Computed values

When delafossite AgGaO$_{2}$ [R$\bar{3}$m] (+2.25% equibiaxial strain in (0001)) is calculated with PBEsol, the directionally averaged hole effective mass (harmonic mean) is 0.880 mₑ, the strain energy per atom is 10.14 meV atom⁻¹ and the avg. in-plane stress (+ = tension) is 6.106 GPa.
We ran LAK on Lu3SnC [Pm-3m] and found that its atomic volume is 21.9 Å^3/atom.
When GeTiO3 [P4mm] (at 12 GPa) is calculated with HSE06+BSE, the binding energy of the lowest Q = 0 exciton is 0.323 eV and the n(589 nm) with excitonic effects is 2.692.
We ran PET-OMat-S (machine-learned potential) on orthorhombic Ta$_{3}$Pt$_{5}$ [Cmmm] and found that its softest optical mode frequency at q = 0 (negative if unstable) is 80.15 cm⁻¹.
When rhombohedral B$_{2}$AsSb [R3m] is calculated with HSE06, the computed E$_{g}$^dir is 1.892 eV.
We ran AM05 on orthorhombic BaRuN$_{3}$ [Pmc2$_{1}$] and found that its D(E) averaged from about 0.2 eV below to about 0.2 eV above E$_{F}$ is 0.254 states/eV per atom.
When tetragonal HfFe$_{6}$Ir [P4/mmm] (same cell size and shape as VFe$_{6}$Ir) is calculated with WC, the computed E$_{g}$ is 0.00 eV.
When monoclinic C$_{4}$Cl$_{6}$ [C2/m] (3 GPa) is calculated with r2SCAN+D3(BJ) (remark: doubtful: two programs disagree under rVV10), the average electron effective mass is 1.37 mₑ.
We ran SCAN on trigonal Rh$_{3}$Ni$_{2}$Cu [P3m1] (remark: doubtful: it includes the strain energy of another functional's geometry) and found that its formation energy from the elements is 0.09 eV/atom.
When ZrSnTe4 [Cmc21] is calculated with TM (remark: doubtful: it includes the strain energy of another functional's geometry), the formation energy from the elements is -0.62 eV/atom.
We ran r2SCAN+D3(BJ) on trigonal TaSn$_{3}$SSe$_{7}$ [P3m1] (-1% equibiaxial strain in (0001)) and found that its computed E$_{g}$ is 0.00 eV.
When tetragonal FePt$_{6}$Ni [P4/mmm] is calculated with LDA, the net magnetic moment μ is 0.56 μ_B/atom.
When tetragonal PbGeSi$_{4}$N$_{8}$ [I$\bar{4}$] (strained +3% in shear between [100] and [001]) is calculated with PBEsol (remark: doubtful), the directionally averaged hole effective mass (harmonic mean) is 1.389 mₑ.
When tetragonal ordered Mg$_{0.4}$Hg$_{0.6}$S [I$\bar{4}$m2] is calculated with PET-OMAD-S (machine-learned potential), the C$_{44}$ is 23.78 GPa, the ν$_{H}$ is 0.374, the longitudinal acoustic velocity (polycrystalline average) is 3.737 km s⁻¹, the polycrystalline shear wave velocity is 1.675 km s⁻¹ and the Debye temperature (elastic) is 194.7 K.
When tetragonal CoNiAl [I4mm] is calculated with LDA (VWN), the net magnetic moment μ is 0.20 μ_B/atom.
We ran HSE06 on Mn5Ga2Ge [I-4m2] (remark: not the ground state) and found that its D(E) averaged from about 0.4 eV below to about 0.4 eV above E$_{F}$ is 0.403 states/eV per atom and its highest spin magnetic moment among all atomic sites is 4.447 Bohr magnetons.
When a sheet of Hf3TiS8 (+3% biaxial strain in its plane) is calculated with TM, the valence band maximum below the vacuum level is 6.55 eV.
We ran r²SCAN on CoNi3Si4 [R3] (+1% biaxial strain in the (11-20) plane) and found that its atomic volume is 11.0 Å^3/atom.
When orthorhombic Hf$_{2}$Ti$_{2}$Mn$_{3}$Ir [Pmmm] (+0.8% equibiaxial strain in (100)) is calculated with PBEsol, the net magnetic moment μ is 0.13 μ_B/atom.
When orthorhombic K$_{2}$PdTe$_{2}$ [Cmc2$_{1}$] is calculated with LDA, the average electron effective mass is 0.47 mₑ.
When monoclinic Cs$_{4}$MgCdGe$_{2}$ [C2/m] (same cell size and shape as Cs$_{4}$MgCdPb$_{2}$) is calculated with PBEsol, the Hill shear modulus is 2.82 GPa, the E$_{Hill}$ is 7.25 GPa, the ν$_{H}$ is 0.288, the longitudinal acoustic velocity (polycrystalline average) is 1.602 km s⁻¹, the polycrystalline shear wave velocity is 0.874 km s⁻¹ and the Debye temperature (elastic) is 81.11 K.
When tetragonal Ag$_{2}$CuNTe$_{4}$ [P$\bar{4}$2c] is calculated with OFR2 (remark: doubtful: it includes the strain energy of another functional's geometry), the formation energy from the elements is 0.28 eV/atom.
We ran LDA on orthorhombic Cl [Cmce] (3 GPa) and found that its atomic volume is 19.7 Å^3/atom. As measured, Cl (Cmce) at ambient pressure has a volume of 29.05 Å³/atom (diffraction).
When orthorhombic CeGa [Cmcm] (+2% equibiaxial strain in (001)) is calculated with PBEsol, the longest Ga bond length in the first coordination shell is 2.577 Å and the strain perpendicular to the (001) plane is -1.446 %.